{"compound": "NaLiTe₂", "space_group": "P6₃/mmc, No. 194", "system": "-1.5% biaxial strain in the (0001) plane", "method": "PBE", "remark": "doubtful", "near-Fermi-level density of states (DOS, window half-width ≈ 0.2 eV) [states/eV per atom]": 0.110}
{"compound": "NbOBrI", "system": "freestanding sheet, +1.5% biaxial strain in its plane", "method": "HSE06@PBE", "electron affinity (EA) [eV]": 3.68}
{"compound": "Cr2MnSb3", "space_group": "P-3m1", "system": "-0.5% biaxial strain in the (0001) plane", "method": "SevenNet-l3i5 (machine-learned potential)", "strain-induced change in total energy [meV atom⁻¹]": 0.338, "average in-plane stress (tensile positive) [GPa]": -0.521}
{"compound": "tetragonal Ruddlesden-Popper Sr3Hf2O7", "space_group": "I4/mmm", "system": "at 1.5 GPa", "method": "r2SCAN", "length of lattice vector a [angstrom]": 4.082, "lattice parameter c [angstrom]": 20.83, "density [g cm⁻³]": 7.002, "average nearest-neighbor distance ⟨dNN⟩ [angstrom]": 2.177, "smallest first-neighbour distance of hafnium [angstrom]": 2.041, "longest Hf–X distance (X = first-shell neighbor) [angstrom]": 2.070}
{"compound": "Ba₃ZrSn₂O₉", "space_group": "P4/mmm, No. 123", "method": "r2SCAN", "harmonic average of the effective mass of holes over crystal directions [m0]": 1.804}
{"compound": "CaCdZn₂O₄", "space_group": "Amm2, No. 38", "system": "+3% biaxial strain in the (010) plane, other dimensions held", "method": "PBEsol+SOC", "electron effective mass [m0]": 0.19}
{"compound": "ScI3", "space_group": "P-31m", "method": "PBE", "remark": "doubtful: it includes the strain energy of another functional's geometry", "E_f [eV per atom]": -1.39, "experimental value": "ScI3 (FeCl3 type, R-3): formation enthalpy -552 kJ/mol (298 K)"}
{"compound": "Pb3HgVP4", "space_group": "P-43m", "system": "at 8 GPa", "method": "PBEsol", "length of lattice vector a [angstrom]": 5.980, "density [g cm⁻³]": 7.741, "average nearest-neighbor distance ⟨dNN⟩ [angstrom]": 2.461, "smallest first-neighbour distance of vanadium [angstrom]": 2.179, "longest V–X distance (X = first-shell neighbor) [angstrom]": 2.179, "volumetric change [%]": -10.88}
{"compound": "La₂ZnSnO₆", "space_group": "R3̄, No. 148", "method": "PBE", "length of lattice vector a [angstrom]": 5.808, "lattice parameter c [angstrom]": 13.84, "density [g cm⁻³]": 6.874, "average nearest-neighbor distance ⟨dNN⟩ [angstrom]": 2.144}
{"compound": "NbP", "space_group": "I41md", "system": "-1% biaxial strain in the (110) plane", "method": "PBEsol", "strain-induced change in total energy [meV atom⁻¹]": 4.739, "average in-plane stress (tensile positive) [GPa]": -4.759}
{"compound": "Cs₂MnF₄", "space_group": "I4/mmm, No. 139", "system": "at 2 GPa", "method": "LDA", "magnetic moment per atom [μ_B/atom]": 0.71}
{"compound": "SiSn", "space_group": "P63/mmc", "method": "LAK", "near-Fermi-level density of states (DOS, window half-width ≈ 0.2 eV) [states/eV per atom]": 0.444, "⟨vF⟩ [10⁵ m/s]": 10.65, "ΔE (vs. I4̄m2 phase) [meV atom⁻¹]": 2.43}
{"compound": "PtCd3Se3Te", "space_group": "P4/mmm", "method": "r2SCAN", "density [g cm⁻³]": 8.183, "average nearest-neighbor distance ⟨dNN⟩ [angstrom]": 2.806, "length of lattice vector a [angstrom]": 5.695, "lattice parameter c [angstrom]": 5.612, "⟨dNN⟩ (Cd site, 6-fold coordination) [angstrom]": 2.834}
{"compound": "HfTiZr₂O₈", "space_group": "I4̄2m, No. 121", "method": "PBE", "computed smallest direct gap [eV]": 3.570}
{"compound": "half-Heusler MnPdSb", "space_group": "F-43m", "system": "spins alternating (001) planes", "method": "PBE", "cell volume per atom [Å^3/atom]": 20.2, "experimental value": "MnPdSb (F-43m): volume 20.16 Å³/atom (diffraction)"}
{"compound": "Pb₂ZrTiO₆", "space_group": "P4/mmm, No. 123", "method": "mBJ", "computed smallest direct gap [eV]": 2.384}
{"compound": "TiTaCV", "space_group": "R3m, No. 160", "method": "MACE-MPA-0 (machine-learned potential)", "E_f [eV per atom]": -0.29}
{"compound": "Al2TeSe", "system": "sheet", "method": "PBEsol", "remark": "doubtful", "IP [eV]": 5.35}
{"compound": "Ti8Si5Ge3", "space_group": "Cm", "system": "at 2 GPa", "method": "revTPSS", "cell volume per atom [Å^3/atom]": 14.8}
{"compound": "Mn₁₅Fe₈B₆", "space_group": "Fm3̄m, No. 225", "method": "PBE", "maximum local spin moment [μB]": 2.730}
{"compound": "SiGe", "space_group": "P6̄m2, No. 187", "method": "r2SCAN", "C33 [GPa]": 201.9, "C44 [GPa]": 48.93, "VRH Poisson's ratio": 0.212, "Vickers hardness (empirical model) [GPa]": 9.093, "polycrystalline longitudinal elastic wave velocity vl [km/s]": 6.506, "transverse wave speed cT in a polycrystalline solid [km/s]": 3.931}
{"compound": "BC₂N", "space_group": "P222₁, No. 17", "system": "-1.6% biaxial strain in the (010) plane", "method": "rev-vdW-DF2", "remark": "doubtful: it includes the strain energy of another functional's geometry", "strain-induced change in total energy [meV atom⁻¹]": 15.23}
{"compound": "CsSnClIBr", "space_group": "P4/mmm, No. 123", "system": "+2.4% uniaxial strain along [100], other dimensions held", "method": "PET-OMAD-S (machine-learned potential)", "strain-induced change in total energy [meV atom⁻¹]": 3.022, "uniaxial stress σ (positive in tension) [GPa]": 0.990}
{"compound": "SiO₂", "space_group": "I4₁/amd, No. 141", "method": "PBE0@PBE", "computed smallest direct gap [eV]": 9.697, "experimental value": "SiO2 (P42/mnm): optical gap 8.75 eV (single crystal, 290 K, optical absorption threshold)"}
{"compound": "PbSrZr2O6", "space_group": "Amm2", "system": "on the lattice of BaSrZr2O6", "method": "PBE", "computed Eg [eV]": 3.41}
{"compound": "In₂Ga₂SSe₃", "space_group": "P3m1, No. 156", "method": "PBE+D3(BJ)", "C13 [GPa]": 11.00, "C33 [GPa]": 37.51, "C44 [GPa]": 8.85}
{"compound": "SnSi₂C₃", "space_group": "Cm, No. 8", "method": "PET-OMat-S (machine-learned potential)", "cell volume per atom [Å^3/atom]": 12.4}
{"compound": "LuNi2F8", "space_group": "I-42m", "method": "PBE+U", "length of lattice vector a [angstrom]": 4.826, "lattice parameter c [angstrom]": 11.06}
{"compound": "HfZr₃O₈", "space_group": "Pmmm, No. 47", "method": "GW (G0W0 from PBE)", "computed Eg [eV]": 4.82}
{"compound": "TiCoAl₂", "space_group": "P4/mmm, No. 123", "method": "PBEsol", "length of lattice vector a [angstrom]": 3.770, "lattice parameter c [angstrom]": 3.838, "density [g cm⁻³]": 4.894, "average nearest-neighbor distance ⟨dNN⟩ [angstrom]": 2.666}
{"compound": "TlGaSeTe", "space_group": "Fmmm", "method": "MACE-MPA-0 (machine-learned potential)", "cell volume per atom [Å^3/atom]": 30.7}
{"compound": "Cr₂NiZn", "space_group": "P4/mmm, No. 123", "method": "PBEsol", "remark": "not the ground state", "near-Fermi-level density of states (DOS, window half-width ≈ 0.2 eV) [states/eV per atom]": 1.234, "⟨vF⟩ [10⁵ m/s]": 2.196, "degree of spin polarisation around EF [%]": 12.54, "maximum local spin moment [μB]": 1.969}